Computed values

Formula & Symmetry & Case & Method & Remark & Top optical phonon [cm-1] & lab value \\
\hline
trigonal ZnCdO$_{2}$ & P3m1, trigonal & -1% biaxial strain parallel to (0001) & PET-OMat-S (machine-learned potential) & without LO-TO splitting & 519 & - \\
tetragonal BaO & P4/nmm, tetragonal & - & LDA & without LO-TO splitting & 309 & BaO (Fm-3m): highest zone-centre phonon 146 cm⁻¹ (infrared TO mode) \\
monoclinic Sn$_{3}$ZrS$_{3}$Se$_{5}$ & Pm, monoclinic & - & PET-OMat-S+D3(BJ) (machine-learned potential) & without LO-TO splitting & 313 & - \\
zinc-blende SiGe & F$\bar{4}$3m, cubic & +0.5% biaxial strain parallel to (001) & MACE-MPA-0 (machine-learned potential) & without LO-TO splitting & 313 & Si0.5Ge0.5 (diamond-type random alloy, Fd-3m): highest zone-centre phonon 490 cm⁻¹ (film, 300 K, Raman scattering) \\
trigonal Al$_{2}$AsP & P3m1, trigonal & - & GGA-PBEsol & without LO-TO splitting & 413 & - \\
tetragonal PdK$_{2}$Cl$_{4}$ & P4/mmm, tetragonal & +1.5% biaxial strain parallel to (001) & rev-vdW-DF2 & without LO-TO splitting & 317 & unstrained PdK2Cl4 (P4/mmm): highest zone-centre phonon 336 cm⁻¹ (vibrational spectroscopy) \\
rock-salt CsCl & Fm$\bar{3}$m, cubic & - & r²SCAN & without LO-TO splitting & 101 & CsCl (Pm-3m): highest zone-centre phonon 101 cm⁻¹ (film, far-infrared transmission) \\
tetragonal FeCrNb$_{2}$ & P4/mmm, tetragonal & - & SevenNet-0 (machine-learned potential) & without LO-TO splitting & 254 & - \\
tetragonal Bi$_{4}$Fe$_{2}$CaSr & P4mm, tetragonal & - & SevenNet-0 (machine-learned potential) & not the ground state; without LO-TO splitting & 173 & - \\
orthorhombic Lu$_{2}$AlLaO$_{6}$ & Amm2, orthorhombic & - & CHGNet 0.3.0 (machine-learned potential) & without LO-TO splitting & 615 & - \\
w-AlN & - & -0.8% [0001] uniaxial strain & GGA-PBE & without LO-TO splitting & 712 & AlN (F-43m): highest zone-centre phonon 646 cm⁻¹ (film, infrared spectroscopic ellipsometry) \\
hexagonal Bi$_{3}$Pt$_{2}$ & P6$_{3}$/mmc, hexagonal & - & GGA-PBEsol & without LO-TO splitting & 129 & - \\
rhombohedral Zn$_{3}$LiSbO$_{6}$ & R$\bar{3}$c, rhombohedral & - & MACE-MPA-0 (machine-learned potential) & without LO-TO splitting & 751 & - \\
orthorhombic TaVO$_{4}$ & Cmc2$_{1}$, orthorhombic & - & PET-OMat-S (machine-learned potential) & without LO-TO splitting & 959 & - \\
calcite-type BaCO$_{3}$ & - & - & GGA-PBEsol & without LO-TO splitting & 1409 & BaCO3 (Pnma): highest zone-centre phonon 1520 cm⁻¹ (unpolarised Raman) \\
monoclinic Ta$_{2}$Zn$_{2}$O$_{7}$ & C2/m, monoclinic & - & GGA-PBE & without LO-TO splitting & 909 & - \\
hexagonal-diamond Ge & P63/mmc & at 3 GPa & GFN1-xTB (tight binding) & without LO-TO splitting & 248 & Ge (4-layer polytype, P63/mmc) at ambient pressure: highest zone-centre phonon 299 cm⁻¹ (powder, Raman) \\
YGaO3 & C2/m & - & SevenNet-l3i5 (machine-learned potential) & without LO-TO splitting & 684 & - \\
Sc2MgCdAl2O8 & Pm & - & MACE-MPA-0 (machine-learned potential) & without LO-TO splitting & 672 & - \\
zinc-blende MnSe & - & - & LDA & not the ground state; without LO-TO splitting & 236 & - \\
MnCoNi2 & C2/m & - & MEAM (force field) & without LO-TO splitting & 282 & - \\
tetragonal NbTaSe$_{8}$ & P422, tetragonal & - & PET-OMat-S (machine-learned potential) & without LO-TO splitting & 251 & - \\
tetragonal HfTi$_{2}$C$_{3}$ & I4/mmm, tetragonal & - & GGA-PBEsol & without LO-TO splitting & 677 & - \\
triclinic CuH$_{4}$NiO$_{4}$ & P$\bar{1}$, triclinic & - & rVV10 & without LO-TO splitting & 3562 & - \\
tetragonal Mn$_{4}$Na$_{4}$PAs$_{3}$ & P4mm, tetragonal & - & SevenNet-l3i5 (machine-learned potential) & doubtful: it relaxed to a cell whose proportions differ from the given one's by over 8%; without LO-TO splitting & 330 & - \\
rhombohedral Ga$_{2}$PAs & R3m, rhombohedral & same cell size and shape as In$_{2}$PAs & GGA-PBEsol & without LO-TO splitting & 264 & - \\
rhombohedral Al$_{2}$PSb & R3m, rhombohedral & - & SevenNet-l3i5+D3(BJ) (machine-learned potential) & without LO-TO splitting & 395 & - \\
tetragonal SnSi$_{3}$ & P$\bar{4}$m2, tetragonal & - & MACE-MPA-0 (machine-learned potential) & without LO-TO splitting & 397 & - \\
tetragonal ZnSnO$_{2}$ & P4mm, tetragonal & - & rev-vdW-DF2 & without LO-TO splitting & 520 & - \\
PtCuAl & F-43m & - & PET-OMat-S (machine-learned potential) & without LO-TO splitting & 257 & - \\
hexagonal NbTaN$_{2}$ & P$\bar{6}$, hexagonal & - & PET-OMAD-S (machine-learned potential) & without LO-TO splitting & 687 & - \\
tetragonal AlInSc$_{2}$N$_{4}$ & P4/mmm, tetragonal & - & PET-OMAD-S (machine-learned potential) & without LO-TO splitting & 738 & - \\